Relaxed structures from a DFT study of Li on B's site in BN (P63/mmc)

They can include metastable forms and reference structures, such as a clean host or a free molecule. Learned potentials proposed many of the starting structures, and made any amorphous part.

A periodic cell (B99LiN100, net moment 2 μB), relaxed in r2SCAN+rVV10:
200
Lattice="12.5026 0 0 6.2513 10.8276 0 0 0 13.0573" pbc="T T T"
N 2.509 2.892 1.545
N 9.988 2.895 1.538
N 6.251 9.372 1.544
N 3.758 0.721 1.6
N 6.25 0.721 1.615
N 8.739 0.721 1.586
N 11.178 0.682 1.637
B 5.003 1.445 1.612
B 7.496 1.447 1.606
B 2.501 1.451 1.588
B 9.998 1.452 1.559
N 5.003 2.888 1.603
N 7.496 2.89 1.6
B 3.753 3.61 1.579
B 6.249 3.611 1.608
B 8.745 3.613 1.582
B 11.241 3.609 1.567
B 13.759 3.607 1.568
N 3.752 5.053 1.6
N 6.248 5.053 1.61
N 8.747 5.056 1.601
N 11.246 5.063 1.588
N 13.754 5.062 1.592
B 4.999 5.775 1.606
B 7.498 5.774 1.608
B 9.997 5.777 1.608
B 12.5 5.777 1.603
B 15.005 5.775 1.598
N 5.001 7.216 1.599
N 7.502 7.215 1.602
N 10.002 7.219 1.615
N 12.502 7.221 1.619
N 15.003 7.218 1.614
B 6.252 7.935 1.578
B 8.752 7.937 1.611
B 11.251 7.94 1.62
B 13.753 7.939 1.619
B 16.253 7.937 1.598
N 8.756 9.376 1.598
N 11.252 9.383 1.623
N 13.749 9.382 1.618
N 16.245 9.377 1.587
B 7.495 10.099 1.587
B 10.002 10.105 1.615
B 12.501 10.105 1.62
B 15 10.106 1.6
B 17.508 10.102 1.56
N 1.323 0.678 1.717
N 12.499 2.974 1.663
Li 12.466 1.45 2.863
B 3.755 0.72 4.927
B 6.252 0.721 4.901
B 8.748 0.72 4.926
N 5.002 1.443 4.908
N 7.502 1.443 4.906
N 12.503 1.444 4.943
B 5.002 2.887 4.904
B 7.501 2.887 4.904
N 3.75 3.608 4.916
N 6.252 3.608 4.894
N 8.753 3.608 4.917
B 3.752 5.053 4.901
B 6.252 5.052 4.892
B 8.752 5.053 4.904
B 11.252 5.057 4.927
B 13.754 5.057 4.925
N 5.001 5.774 4.892
N 7.502 5.775 4.894
N 10.002 5.775 4.906
N 12.503 5.774 4.916
N 15.004 5.775 4.903
B 5.001 7.218 4.901
B 7.502 7.218 4.903
B 10.003 7.218 4.9
B 12.503 7.219 4.898
B 15.003 7.218 4.897
N 6.252 7.941 4.915
N 8.753 7.939 4.907
N 11.253 7.94 4.894
N 13.753 7.94 4.893
N 16.253 7.939 4.902
B 8.756 9.381 4.929
B 11.254 9.383 4.9
B 13.752 9.383 4.898
B 16.25 9.381 4.924
N 10.003 10.105 4.918
N 12.503 10.105 4.895
N 15.003 10.105 4.916
B 1.263 0.714 4.982
B 11.24 0.714 4.987
N 2.503 1.443 4.968
N 10.001 1.443 4.966
B 2.503 2.888 4.951
B 10 2.889 4.951
B 12.503 2.902 4.986
N 11.252 3.61 4.967
N 13.754 3.61 4.966
B 6.252 9.381 4.95
N 7.503 10.104 4.967
N 17.503 10.104 4.965
N 1.25 0.722 8.177
N 3.751 0.722 8.172
N 6.251 0.722 8.165
N 8.752 0.722 8.169
N 11.253 0.722 8.175
B 2.501 1.444 8.176
B 5.001 1.444 8.168
B 7.501 1.444 8.166
B 10.002 1.444 8.174
B 12.503 1.444 8.18
N 2.501 2.887 8.175
N 5.001 2.887 8.166
N 7.502 2.887 8.166
N 10.002 2.887 8.174
N 12.503 2.887 8.176
B 3.751 3.609 8.168
B 6.251 3.609 8.164
B 8.751 3.609 8.168
B 11.252 3.609 8.175
B 13.753 3.609 8.175
N 3.751 5.053 8.163
N 6.251 5.053 8.161
N 8.752 5.053 8.165
N 11.252 5.053 8.17
N 13.753 5.053 8.169
B 5.001 5.774 8.162
B 7.501 5.774 8.163
B 10.002 5.775 8.167
B 12.503 5.775 8.167
B 15.003 5.775 8.164
N 5.001 7.218 8.162
N 7.502 7.218 8.165
N 10.002 7.218 8.165
N 12.503 7.218 8.163
N 15.003 7.218 8.161
B 6.251 7.94 8.167
B 8.752 7.94 8.167
B 11.252 7.94 8.164
B 13.753 7.94 8.162
B 16.253 7.94 8.164
N 6.251 9.384 8.174
N 8.752 9.384 8.172
N 11.252 9.384 8.164
N 13.753 9.384 8.162
N 16.253 9.384 8.167
B 7.502 10.105 8.175
B 10.002 10.105 8.169
B 12.503 10.105 8.163
B 15.003 10.105 8.166
B 17.503 10.105 8.173
B 1.248 0.723 11.431
B 3.75 0.722 11.429
B 6.252 0.722 11.424
B 8.753 0.722 11.422
B 11.254 0.723 11.429
N 2.5 1.443 11.431
N 5.001 1.444 11.426
N 7.501 1.444 11.421
N 10.002 1.444 11.424
N 12.503 1.443 11.416
B 2.5 2.887 11.426
B 5.001 2.887 11.421
B 7.502 2.887 11.419
B 10.003 2.887 11.423
B 12.503 2.885 11.429
N 3.751 3.609 11.42
N 6.252 3.609 11.418
N 8.752 3.609 11.42
N 11.253 3.609 11.425
N 13.753 3.609 11.428
B 3.751 5.053 11.417
B 6.251 5.053 11.416
B 8.752 5.053 11.42
B 11.253 5.052 11.424
B 13.753 5.052 11.422
N 5.001 5.774 11.415
N 7.501 5.774 11.418
N 10.002 5.774 11.424
N 12.503 5.774 11.422
N 15.004 5.774 11.418
B 5.001 7.218 11.416
B 7.501 7.218 11.42
B 10.002 7.218 11.425
B 12.503 7.218 11.422
B 15.004 7.218 11.417
N 6.251 7.94 11.418
N 8.752 7.94 11.425
N 11.252 7.94 11.425
N 13.753 7.94 11.42
N 16.254 7.94 11.416
B 6.251 9.384 11.425
B 8.751 9.384 11.429
B 11.252 9.384 11.427
B 13.754 9.384 11.421
B 16.254 9.384 11.419
N 7.502 10.105 11.431
N 10.002 10.105 11.429
N 12.503 10.105 11.425
N 15.003 10.106 11.42
N 17.504 10.105 11.424

A periodic cell (B99LiN100, charge -1, net moment 1 μB), relaxed in r2SCAN+rVV10 with forces of up to 0.10 eV/Å left:
200
Lattice="12.5026 0 0 6.2513 10.8276 0 0 0 13.0573" pbc="T T T"
N 11.181 0.664 1.51
B 17.523 10.093 1.536
N 3.758 0.717 1.602
N 6.254 0.723 1.607
N 8.751 0.728 1.584
B 4.994 1.44 1.611
B 7.503 1.447 1.603
B 10.022 1.466 1.56
N 4.99 2.884 1.627
N 7.495 2.889 1.608
N 9.999 2.908 1.619
B 3.72 3.595 1.649
B 6.24 3.603 1.618
B 8.754 3.61 1.607
N 3.742 5.048 1.621
N 6.245 5.047 1.62
N 8.746 5.056 1.604
N 11.24 5.096 1.564
N 13.752 5.081 1.588
B 4.991 5.764 1.612
B 7.498 5.768 1.608
B 9.999 5.786 1.572
B 12.5 5.792 1.579
B 14.995 5.778 1.596
N 4.999 7.206 1.593
N 7.504 7.206 1.595
N 10.005 7.223 1.572
N 12.506 7.238 1.581
N 15.003 7.224 1.591
B 6.253 7.929 1.582
B 8.759 7.931 1.574
B 11.255 7.947 1.579
B 13.757 7.95 1.589
B 16.255 7.934 1.589
N 6.261 9.355 1.566
N 8.775 9.354 1.57
N 11.262 9.387 1.59
N 13.76 9.392 1.597
N 16.252 9.37 1.574
B 7.526 10.092 1.628
B 10.006 10.104 1.587
B 12.508 10.11 1.598
B 15.014 10.112 1.583
B 2.464 1.421 1.689
N 2.477 2.884 1.714
B 11.274 3.647 1.71
B 13.701 3.619 1.749
N 1.31 0.633 1.796
N 12.468 3.014 1.964
Li 12.452 1.394 2.764
B 1.259 0.716 4.94
B 3.751 0.722 4.916
B 6.25 0.722 4.891
B 8.749 0.721 4.912
N 5.001 1.444 4.907
N 7.501 1.444 4.902
N 10 1.444 4.948
N 12.501 1.442 4.91
B 2.5 2.889 4.938
B 5 2.888 4.903
B 7.501 2.888 4.9
B 10.001 2.89 4.936
B 12.502 2.899 4.933
N 3.751 3.61 4.922
N 6.251 3.609 4.899
N 8.751 3.609 4.917
B 3.75 5.053 4.902
B 6.251 5.053 4.892
B 8.751 5.053 4.9
B 11.252 5.053 4.92
B 13.752 5.053 4.92
N 5.001 5.775 4.897
N 7.501 5.774 4.896
N 10.001 5.775 4.905
N 12.502 5.775 4.911
N 15.003 5.775 4.906
B 5.001 7.218 4.894
B 7.501 7.218 4.895
B 10.002 7.218 4.89
B 12.502 7.217 4.886
B 15.002 7.217 4.888
N 6.251 7.94 4.908
N 8.751 7.939 4.901
N 11.252 7.94 4.888
N 13.752 7.94 4.887
N 16.253 7.94 4.897
B 6.252 9.382 4.929
B 8.752 9.382 4.913
B 11.251 9.383 4.886
B 13.751 9.383 4.885
B 16.251 9.382 4.908
N 10.002 10.105 4.909
N 12.502 10.105 4.889
N 15.002 10.105 4.904
N 17.502 10.104 4.943
B 11.243 0.717 4.954
N 2.501 1.444 4.956
N 11.249 3.611 4.966
N 13.754 3.611 4.964
N 7.501 10.103 4.952
N 1.25 0.722 8.174
N 3.751 0.722 8.169
N 6.251 0.722 8.161
N 8.752 0.722 8.164
N 11.252 0.722 8.168
B 2.5 1.444 8.175
B 5.001 1.444 8.166
B 7.501 1.444 8.164
B 10.002 1.444 8.171
B 12.503 1.444 8.18
N 2.5 2.887 8.176
N 5.001 2.887 8.166
N 7.501 2.887 8.163
N 10.002 2.887 8.171
N 12.502 2.887 8.177
B 3.75 3.609 8.17
B 6.251 3.609 8.163
B 8.752 3.609 8.167
B 11.252 3.609 8.174
B 13.753 3.609 8.176
N 3.751 5.053 8.164
N 6.251 5.053 8.16
N 8.752 5.053 8.162
N 11.252 5.053 8.168
N 13.753 5.053 8.169
B 5.001 5.774 8.161
B 7.501 5.774 8.161
B 10.002 5.774 8.164
B 12.502 5.774 8.167
B 15.003 5.774 8.165
N 5.001 7.218 8.159
N 7.502 7.218 8.16
N 10.002 7.218 8.159
N 12.502 7.218 8.158
N 15.003 7.218 8.158
B 6.251 7.94 8.163
B 8.752 7.94 8.163
B 11.252 7.94 8.159
B 13.753 7.94 8.158
B 16.253 7.94 8.161
N 6.251 9.384 8.167
N 8.752 9.384 8.165
N 11.252 9.384 8.158
N 13.753 9.384 8.156
N 16.253 9.384 8.161
B 7.501 10.106 8.171
B 10.002 10.106 8.166
B 12.502 10.106 8.159
B 15.003 10.106 8.162
B 17.503 10.105 8.168
B 3.749 0.723 11.442
B 6.251 0.723 11.422
B 8.754 0.723 11.423
B 11.255 0.724 11.449
N 2.5 1.444 11.447
N 5.001 1.444 11.427
N 7.502 1.444 11.416
N 10.002 1.444 11.427
N 12.503 1.444 11.437
B 5 2.888 11.434
B 7.502 2.888 11.425
B 10.004 2.887 11.44
N 3.751 3.609 11.436
N 6.251 3.609 11.421
N 8.751 3.609 11.422
N 11.252 3.609 11.439
N 13.753 3.609 11.449
B 3.75 5.052 11.432
B 6.251 5.053 11.422
B 8.752 5.052 11.423
B 11.253 5.051 11.437
B 13.753 5.05 11.442
N 5.001 5.774 11.416
N 7.501 5.774 11.414
N 10.002 5.774 11.415
N 12.502 5.774 11.421
N 15.003 5.774 11.422
B 5.002 7.218 11.417
B 7.501 7.219 11.418
B 10.002 7.218 11.417
B 12.502 7.217 11.417
B 15.004 7.218 11.417
N 6.251 7.939 11.412
N 8.751 7.94 11.412
N 11.252 7.94 11.408
N 13.753 7.94 11.408
N 16.254 7.94 11.409
B 6.252 9.386 11.431
B 8.75 9.385 11.431
B 11.251 9.384 11.418
B 13.754 9.384 11.413
B 16.256 9.385 11.418
N 7.502 10.106 11.432
N 10.002 10.106 11.422
N 12.503 10.106 11.411
N 15.003 10.106 11.41
N 17.504 10.105 11.421
B 1.248 0.724 11.459
B 2.499 2.887 11.457
B 12.503 2.885 11.462

A periodic cell (B47LiN48, charge -2), relaxed in r2SCAN+rVV10 with forces of up to 0.13 eV/Å left:
96
Lattice="3.7508 -6.4965 6.5286 -7.5016 0 6.5286 -5.001 -8.662 0" pbc="T T T"
B -1.244 -0.699 1.447
N -2.491 -1.47 1.517
N -3.727 -3.607 1.587
N -1.233 -3.626 1.6
B -2.489 -2.899 1.571
B 0.014 -2.882 1.582
N 0.028 -1.453 1.578
B -3.69 -9.388 1.723
B -1.255 -5.076 1.673
B -2.484 -7.279 1.843
N -2.484 -5.795 1.832
B -3.773 -5.056 1.847
N -3.589 -8.065 2.111
N -5.005 -5.621 2.125
Li -5.164 -7.346 2.534
B -3.749 -7.948 4.805
N -5.01 -7.224 4.808
B -5.004 -5.77 4.806
B -3.749 -12.274 4.887
N -5.001 -11.553 4.877
N -2.498 -11.553 4.89
B -7.503 -10.111 4.859
B -4.998 -10.11 4.873
B -2.502 -10.11 4.892
N -8.753 -9.388 4.867
N -6.253 -9.389 4.87
N -3.751 -9.392 4.895
N -1.251 -9.385 4.872
B -8.755 -7.943 4.884
B -6.258 -7.946 4.872
B -1.254 -7.94 4.878
N -7.505 -7.22 4.888
N -2.501 -7.221 4.891
N 0 -7.22 4.87
B -7.504 -5.774 4.889
B -2.502 -5.78 4.877
B 0.001 -5.775 4.88
N -6.258 -5.053 4.897
N -3.749 -5.055 4.89
N -1.25 -5.053 4.888
N 1.247 -5.053 4.871
B -6.256 -3.612 4.877
B -3.753 -3.616 4.87
B -1.25 -3.612 4.874
N -5.003 -2.891 4.866
N -2.502 -2.891 4.87
B -5.005 -1.447 4.873
N -2.547 -14.486 7.786
B -3.706 -13.754 7.978
N -9.95 -10.153 8.045
N -6.223 -12.283 8.092
N -3.719 -12.281 8.127
B -7.469 -11.569 8.08
B -4.952 -11.572 8.105
N -7.461 -10.127 8.072
N -4.974 -10.116 8.096
N -2.49 -10.082 8.055
B -8.718 -9.406 8.077
B -6.217 -9.399 8.084
B -3.726 -9.384 8.062
B -1.227 -9.389 8.083
N -8.7 -7.964 8.11
N -6.218 -7.953 8.082
N -3.733 -7.939 8.077
N -1.236 -7.942 8.063
B -7.476 -7.237 8.107
B -4.977 -7.224 8.092
B -2.479 -7.226 8.082
B 0.023 -7.228 8.052
N -7.484 -5.791 8.146
N -4.989 -5.784 8.105
N -2.486 -5.784 8.105
N -0.004 -5.787 8.06
B -6.243 -5.06 8.12
B -3.733 -5.073 8.1
B -1.229 -5.067 8.093
N -6.231 -3.623 8.114
N -3.718 -3.636 8.078
B -4.969 -2.913 8.068
B -2.446 -11.535 8.272
B -7.507 -14.436 11.428
N -8.753 -13.718 11.403
N -6.252 -13.719 11.423
B -8.753 -12.28 11.428
B -6.256 -12.276 11.431
N -7.503 -11.552 11.419
N -5.006 -11.551 11.423
B -7.505 -10.109 11.41
B -5.004 -10.108 11.409
N -6.254 -9.386 11.394
N -3.754 -9.384 11.403
B -6.251 -7.94 11.398
B -3.752 -7.939 11.406
N -5.001 -7.222 11.39
N -2.5 -7.219 11.405
B -5.003 -5.776 11.445

A periodic cell (B47LiN48, net moment 2 μB), relaxed in HSE06 with forces of up to 0.15 eV/Å left:
96
Lattice="3.7508 -6.4965 6.5286 -7.5016 0 6.5286 -5.001 -8.662 0" pbc="T T T"
N -2.495 -5.772 1.549
N -0.001 -1.451 1.541
B -1.248 -0.726 1.546
B -3.751 -9.399 1.592
N -6.332 -7.98 1.603
B -2.488 -7.212 1.597
N -5.007 -5.683 1.641
B -3.745 -5.052 1.563
B -1.251 -5.05 1.573
N -3.752 -3.6 1.576
N -1.25 -3.609 1.57
B -2.501 -2.887 1.57
B -0.001 -2.888 1.57
N -2.509 -1.448 1.569
N -3.666 -7.991 1.723
Li -5.048 -7.209 2.837
B -3.75 -12.272 4.887
N -2.5 -11.55 4.887
N -5.001 -11.549 4.893
B -7.505 -10.107 4.91
B -5 -10.109 4.925
B -2.496 -10.11 4.905
N -8.752 -9.383 4.9
N -6.251 -9.385 4.938
N -3.749 -9.385 4.934
N -1.249 -9.384 4.89
B -8.756 -7.941 4.908
B -1.245 -7.942 4.902
N -7.501 -7.218 4.937
N -5.001 -7.218 4.91
N -2.498 -7.218 4.933
N 0.002 -7.218 4.88
B -7.505 -5.772 4.924
B -2.497 -5.773 4.925
B 0.002 -5.774 4.884
N -6.251 -5.052 4.934
N -3.749 -5.051 4.938
N -1.25 -5.052 4.893
N 1.251 -5.052 4.876
B -6.252 -3.605 4.902
B -3.751 -3.605 4.91
B -1.25 -3.609 4.894
N -5.001 -2.887 4.898
N -2.5 -2.886 4.898
B -5.003 -1.442 4.89
B -6.264 -7.948 4.961
B -3.737 -7.948 4.951
B -5 -5.76 4.957
B -3.763 -13.705 8.077
N -6.255 -12.271 8.14
N -3.764 -12.263 8.073
B -5.007 -11.545 8.118
B -2.514 -11.543 8.09
N -9.991 -10.117 8.138
N -5.003 -10.102 8.144
N -2.508 -10.091 8.121
B -8.746 -9.387 8.148
B -3.755 -9.376 8.142
B -1.253 -9.379 8.122
N -8.737 -7.944 8.14
N -1.256 -7.937 8.137
B -7.495 -7.215 8.145
B -0.004 -7.217 8.116
N -7.503 -5.772 8.134
N -0.017 -5.775 8.112
B -6.254 -5.053 8.147
B -1.259 -5.052 8.138
N -6.254 -3.613 8.133
B -5.002 -2.894 8.144
B -7.503 -11.552 8.154
N -7.499 -10.11 8.155
B -6.252 -9.384 8.156
N -6.249 -7.941 8.157
N -3.756 -7.934 8.156
B -5.003 -7.214 8.165
B -2.503 -7.217 8.153
N -5.004 -5.772 8.16
N -2.508 -5.775 8.157
B -3.754 -5.052 8.162
N -3.752 -3.611 8.158
B -7.504 -14.435 11.408
N -8.751 -13.715 11.393
N -6.251 -13.715 11.419
B -8.751 -12.274 11.409
B -6.252 -12.272 11.415
N -7.5 -11.549 11.407
N -5 -11.549 11.418
B -7.5 -10.107 11.408
B -5 -10.105 11.407
N -6.25 -9.384 11.399
N -3.75 -9.383 11.408
B -6.249 -7.94 11.402
B -3.751 -7.939 11.405
N -5 -7.218 11.399
N -2.5 -7.218 11.41
B -4.999 -5.774 11.405

A periodic cell (B47LiN48, charge -1, net moment 1 μB), relaxed in HSE06 with forces of up to 0.15 eV/Å left:
96
Lattice="3.7508 -6.4965 6.5286 -7.5016 0 6.5286 -5.001 -8.662 0" pbc="T T T"
N -6.357 -8.01 1.523
B -1.228 -0.75 1.538
B -3.718 -9.404 1.632
B -1.281 -5.074 1.633
N -3.752 -3.58 1.585
N -1.259 -3.623 1.6
B -2.506 -2.889 1.58
B -0.004 -2.907 1.59
N 0.011 -1.478 1.572
N -2.502 -1.447 1.564
B -2.533 -7.255 1.682
N -2.524 -5.785 1.693
B -3.801 -5.042 1.721
N -3.691 -8.035 1.781
N -5.038 -5.644 1.903
Li -5.03 -7.244 2.718
B -3.748 -12.271 4.895
N -5 -11.549 4.892
N -2.499 -11.55 4.898
B -7.505 -10.106 4.895
B -5 -10.108 4.906
B -2.498 -10.108 4.908
N -8.752 -9.383 4.89
N -6.252 -9.384 4.908
N -3.751 -9.386 4.92
N -1.25 -9.384 4.892
B -8.756 -7.94 4.907
B -6.261 -7.944 4.917
B -3.741 -7.946 4.899
B -1.249 -7.941 4.894
N -7.503 -7.218 4.917
N -5.002 -7.219 4.866
N -2.499 -7.217 4.916
N 0.001 -7.218 4.88
B -7.504 -5.771 4.918
B -5.002 -5.762 4.896
B -2.5 -5.773 4.904
B 0.001 -5.774 4.884
N -6.254 -5.051 4.931
N -3.749 -5.051 4.925
N -1.249 -5.051 4.893
N 1.25 -5.052 4.884
B -6.253 -3.607 4.904
B -3.752 -3.608 4.9
B -1.25 -3.608 4.889
N -5.001 -2.887 4.893
N -2.501 -2.886 4.89
B -5.003 -1.443 4.891
B -3.748 -13.675 8.089
N -6.248 -12.267 8.133
N -3.752 -12.238 8.142
B -7.496 -11.551 8.133
B -4.995 -11.538 8.133
N -9.974 -10.151 8.104
N -7.492 -10.112 8.129
N -5 -10.092 8.133
N -2.516 -10.045 8.099
B -8.747 -9.396 8.12
B -6.248 -9.384 8.133
B -3.754 -9.354 8.111
B -1.249 -9.361 8.109
N -8.74 -7.955 8.126
N -6.249 -7.941 8.132
N -3.754 -7.914 8.124
N -1.246 -7.916 8.111
B -7.508 -7.228 8.135
B -5.006 -7.211 8.139
B -2.495 -7.205 8.125
B 0.009 -7.205 8.102
N -7.512 -5.785 8.149
N -5.005 -5.775 8.145
N -2.5 -5.767 8.14
N -0.003 -5.76 8.112
B -6.263 -5.063 8.144
B -3.75 -5.056 8.143
B -1.248 -5.045 8.132
N -6.25 -3.628 8.135
N -3.74 -3.623 8.135
B -4.992 -2.911 8.121
B -2.477 -11.494 8.219
B -7.504 -14.436 11.432
N -8.751 -13.715 11.414
N -6.252 -13.714 11.43
B -8.751 -12.274 11.434
B -6.254 -12.271 11.435
N -7.502 -11.549 11.425
N -5.002 -11.549 11.431
B -7.502 -10.107 11.422
B -5.002 -10.105 11.42
N -6.251 -9.383 11.408
N -3.751 -9.383 11.416
B -6.25 -7.94 11.407
B -3.75 -7.939 11.415
N -5 -7.218 11.405
N -2.501 -7.218 11.414
B -4.999 -5.773 11.423

A periodic cell (B47LiN48, charge -2), relaxed in HSE06 with forces of up to 0.16 eV/Å left:
96
Lattice="3.7508 -6.4965 6.5286 -7.5016 0 6.5286 -5.001 -8.662 0" pbc="T T T"
N -3.675 -8.032 1.418
B -2.516 -7.277 1.498
N -2.507 -5.795 1.544
N -3.744 -3.589 1.523
B -3.722 -9.387 1.631
B -3.789 -5.054 1.579
B -1.272 -5.08 1.59
N -1.253 -3.624 1.631
B -2.502 -2.891 1.577
N -2.506 -1.455 1.644
N -5.012 -5.674 1.71
B -0.014 -2.882 1.702
N -0.013 -1.446 1.826
B -1.293 -0.742 2.006
Li -4.858 -7.242 2.478
N -6.479 -8.089 2.585
B -6.306 -7.98 4.228
N -5.007 -7.228 4.599
N -6.275 -9.419 4.745
N -7.537 -7.225 4.733
B -7.513 -10.119 4.845
B -5.039 -10.116 4.847
N -8.773 -9.398 4.843
N -3.775 -9.397 4.843
B -8.765 -7.943 4.848
B -3.783 -7.949 4.782
B -7.525 -5.805 4.83
B -5.021 -5.8 4.756
N -6.272 -5.069 4.829
N -2.524 -11.562 4.943
B -2.531 -10.117 4.901
N -1.274 -9.396 4.909
B -1.276 -7.954 4.908
N -2.522 -7.231 4.886
N -0.021 -7.233 4.934
B -2.522 -5.789 4.893
B -0.02 -5.79 4.947
N -3.77 -5.07 4.886
N -1.269 -5.07 4.938
B -6.27 -3.631 4.881
B -3.772 -3.628 4.904
B -1.271 -3.624 4.939
N -5.021 -2.902 4.892
N -2.522 -2.908 4.929
B -5.019 -1.454 4.891
B -3.773 -12.284 4.961
N -5.022 -11.567 4.951
N 1.229 -5.068 4.965
N -2.523 -10.083 8.136
B -8.743 -9.409 8.148
B -3.757 -9.384 8.141
B -1.255 -9.392 8.091
N -8.722 -7.968 8.11
N -6.243 -7.96 8.146
N -3.761 -7.94 8.117
N -1.258 -7.942 8.097
B -7.496 -7.243 8.124
B -5.008 -7.229 8.129
B -2.505 -7.232 8.11
N -7.503 -5.794 8.133
N -5.012 -5.787 8.141
N -2.508 -5.791 8.121
B -3.756 -5.075 8.146
N -6.25 -12.291 8.2
B -7.496 -11.572 8.18
B -4.982 -11.583 8.243
N -9.976 -10.16 8.196
N -7.488 -10.133 8.168
N -4.997 -10.13 8.173
B -6.241 -9.407 8.152
B -0.006 -7.232 8.171
N -0.02 -5.789 8.207
B -6.266 -5.061 8.151
B -1.256 -5.069 8.162
N -6.258 -3.621 8.185
N -3.743 -3.641 8.175
B -4.993 -2.916 8.195
B -2.473 -11.544 8.26
N -3.75 -12.303 8.389
B -3.784 -13.76 8.562
N -3.772 -9.4 11.443
N -2.523 -7.233 11.445
B -7.522 -14.448 11.503
N -8.775 -13.728 11.48
N -6.274 -13.726 11.459
B -8.776 -12.286 11.496
B -6.274 -12.285 11.47
N -7.526 -11.561 11.467
N -5.023 -11.561 11.451
B -7.527 -10.12 11.461
B -5.023 -10.124 11.456
N -6.273 -9.397 11.458
B -6.271 -7.954 11.468
B -3.769 -7.955 11.462
N -5.022 -7.232 11.474
B -5.018 -5.786 11.491

A periodic cell (B47LiN48, charge +2), relaxed in HSE06 with forces of up to 0.17 eV/Å left:
96
Lattice="3.7508 -6.4965 6.5286 -7.5016 0 6.5286 -5.001 -8.662 0" pbc="T T T"
N -3.666 -8.018 1.454
N -6.328 -7.986 1.558
B -3.752 -9.423 1.71
B -2.494 -7.212 1.7
N -2.504 -5.779 1.743
B -1.245 -5.063 1.707
B -3.738 -5.05 1.712
N -3.745 -3.602 1.699
N -1.246 -3.621 1.698
B -2.481 -2.894 1.687
B 0.007 -2.907 1.714
N -2.493 -1.444 1.707
B -1.226 -0.74 1.748
N 0.004 -1.465 1.773
N -2.501 -11.547 4.836
N 1.249 -5.053 4.84
B -3.753 -12.27 4.858
N -4.999 -11.55 4.907
B -7.499 -10.108 4.918
B -5.001 -10.106 4.912
B -2.503 -10.102 4.875
N -8.75 -9.385 4.893
N -6.25 -9.383 4.917
N -3.751 -9.383 4.899
N -1.25 -9.384 4.884
B -8.746 -7.942 4.876
B -6.249 -7.94 4.914
B -3.753 -7.94 4.914
B -1.25 -7.939 4.899
N -7.5 -7.218 4.896
N -5 -7.219 4.918
N -2.5 -7.219 4.908
N 0 -7.218 4.889
B -7.501 -5.774 4.897
B -5 -5.777 4.914
B -2.501 -5.775 4.916
B -0.004 -5.776 4.884
N -6.25 -5.053 4.903
N -3.75 -5.053 4.909
N -1.251 -5.053 4.915
B -6.253 -3.61 4.894
B -3.75 -3.61 4.914
B -1.25 -3.61 4.921
N -5.001 -2.888 4.892
N -2.499 -2.889 4.926
B -4.997 -1.447 4.87
Li -1.266 -13.713 6.846
N -1.27 -12.146 7.998
N -3.747 -7.933 8.144
B -5 -7.22 8.144
N -4.997 -5.779 8.146
B -3.747 -5.057 8.144
N -6.257 -12.265 8.18
B -7.507 -11.548 8.167
B -5.017 -11.534 8.217
B -2.533 -11.526 8.238
N -10 -10.123 8.209
N -7.511 -10.102 8.176
N -5.006 -10.096 8.172
N -2.506 -10.085 8.214
B -8.751 -9.388 8.188
B -6.257 -9.378 8.168
B -3.766 -9.369 8.166
B -1.247 -9.374 8.204
N -8.753 -7.944 8.212
N -6.252 -7.941 8.158
N -1.236 -7.938 8.19
B -7.495 -7.218 8.181
B -2.496 -7.217 8.163
B 0.009 -7.21 8.205
N -7.502 -5.781 8.192
N -2.496 -5.779 8.158
N 0.002 -5.768 8.205
B -6.245 -5.064 8.17
B -1.255 -5.041 8.174
N -6.25 -3.621 8.185
N -3.75 -3.616 8.153
B -4.999 -2.91 8.169
B -3.758 -13.681 8.253
N -3.765 -12.253 8.287
B -7.49 -14.445 11.322
N -8.752 -13.715 11.348
B -8.753 -12.257 11.326
B -5.015 -5.783 11.322
N -6.248 -13.716 11.361
B -6.248 -12.269 11.374
N -7.501 -11.548 11.36
N -5.002 -11.55 11.415
B -7.501 -10.101 11.396
B -4.999 -10.106 11.413
N -6.249 -9.384 11.41
N -3.75 -9.383 11.412
B -6.254 -7.942 11.395
B -3.752 -7.944 11.367
N -5.002 -7.22 11.354
N -2.499 -7.22 11.35
